Calculated properties

| formula | space group | system | experiment | functional | result |
|---|---|---|---|---|---|
| L10 PdZn | P4/mmm | -0.8% uniaxial strain along [001] | unstrained PdZn (P4/mmm): volume 14.06 Å³/atom (diffraction) | rVV10 | volume 14.8 Å3/atom |
| tin cadmium selenide SnCdSe2 | - | 2D sheet, +3% uniaxial strain along a shortest lattice vector | - | WC | calculated minimum direct band gap 1.506 eV |
| magnesium lead sulfide MgPbS2 | P-4m2 | on the lattice of MgHgS2 | - | HSE06@PBE | calculated E_gap 0.61 eV |
| BaCaTi2O6 | R3m | - | - | SevenNet-l3i5+D3(BJ) (machine-learned potential) | lowest Γ-point phonon frequency excluding acoustic modes (imaginary reported as negative) -121.4 1/cm |
| ideal beta-cristobalite GeO2 | Fd-3m | at 1.5 GPa | - | WC | me* 0.31 m0 |
| SrCd2Ge2 | I4/mmm | - | - | DFT-r2SCAN | E_form -0.36 eV per atom |
| zinc blende CdSe | F-43m | - | band gap 1.7 eV (zincblende, 300 K) | PBEsol0 | calculated E_gap 1.85 eV |
| SnSi2O6 | C2 | -1.5% uniaxial strain along [100] | - | DFT-PBE | lattice constant a 9.223 angstrom; cell length b 4.975 angstrom; unit-cell parameter c 5.795 angstrom; D_calc 3.384 g/cc; average distance from each atom to its closest neighbor 1.669 angstrom; minimum first-shell coordination distance d_min of Sn 1.952 angstrom |
| ordered ZrGe0.5Si0.5S | P-4m2 | +0.8% biaxial strain in the (001) plane | - | BLYP | calculated E_gap 0.00 eV |
| BeMg3Hg3S7 | R3m | +1.5% biaxial strain in the (0001) plane | - | DFT (LDA) | volume 22.4 Å3/atom |
| intermetallic Fe4Co3Pt | Cmmm | - | - | DFT (LDA) | net magnetization 2.11 μB/atom |
| ordered CdTe0.75Se0.25 | P-43m | - | - | DFT (LDA) | calculated E_gap 0.48 eV |